First-principles data

compound, space group, system, method, remark, result, observed
Ba2PbSnSe3S, "Pm, #6", -, DFT (PBEsol), -, computed smallest direct gap 1.185 eV, -
hexagonal gallium(II) sulfide, -, +2% strain applied along the [11-20] axis, DD-PBE0, -, computed smallest direct gap 2.649 eV, unstrained GaS (P63/mmc): smallest direct gap 2.92 eV (modulated reflectance at room temperature)
Fr2NaInF6, "Fm-3m, #225", -, HSE06 hybrid DFT, -, computed smallest direct gap 7.266 eV, -
ZnIn2GeN4, "I-42m, #121", -, PBE0, -, computed smallest direct gap 2.273 eV, -
CaHfGeO5, C2/c, +3% biaxial strain in the (001) plane, r2SCAN meta-GGA, -, computed smallest direct gap 4.235 eV, -
GeTiO4, "Cc, #9", -, evGW0@PBEsol, "doubtful: the step to a band edge, which was taken from another method's bands, may not hold here", computed smallest direct gap 7.218 eV, -
In3AlAs4, "R3m, #160", +0.8% strain applied along the [11-20] axis, HSE06 hybrid DFT, -, "computed smallest direct gap 0.764 eV; energy relative to the unstrained cell 0.467 meV/atom; uniaxial stress, positive in tension 0.690 GPa", -
InTaO4, Cmmm, +3% biaxial strain in the (001) plane, HSE06 hybrid DFT, -, "computed smallest direct gap 3.912 eV; energy relative to the unstrained cell 21.50 meV/atom; mean in-plane stress, positive in tension 9.263 GPa", -
Al2B3N5, I-4m2, -, rMS-RPBEl, -, computed smallest direct gap 3.550 eV, -
BiAlTe3, P21/m, -, MVS, -, computed smallest direct gap 1.125 eV, -
chalcopyrite zinc germanium arsenide, "I-42d, #122", (110)-plane biaxial strain: +2.4%, GW (G₀W₀@HSE06), -, computed smallest direct gap 0.945 eV, unstrained ZnGeAs2 (I-42d): band gap 1.15 eV
NaAsTe2, "R-3m, #166", -, DFT-LDA, -, computed smallest direct gap 1.084 eV, -
BaSO4 (barium sulfate), "I41/amd, #141", -, DFT (PBEsol), -, computed smallest direct gap 5.518 eV, -
ScS2, C2/m, -, PBEsol+SOC, -, computed smallest direct gap 1.578 eV, -
ScAl3N4, "Amm2, #38", at a pressure of 4 GPa, DD-PBE0, -, computed smallest direct gap 4.646 eV, -
AgInTe2 (silver indium telluride), "I-42m, #121", (110)-plane biaxial strain: +1%, r2SCAN meta-GGA, -, computed smallest direct gap 1.327 eV, "unstrained AgInTe2 (I-42d): smallest direct gap 1.12 eV (300 K, absorption)"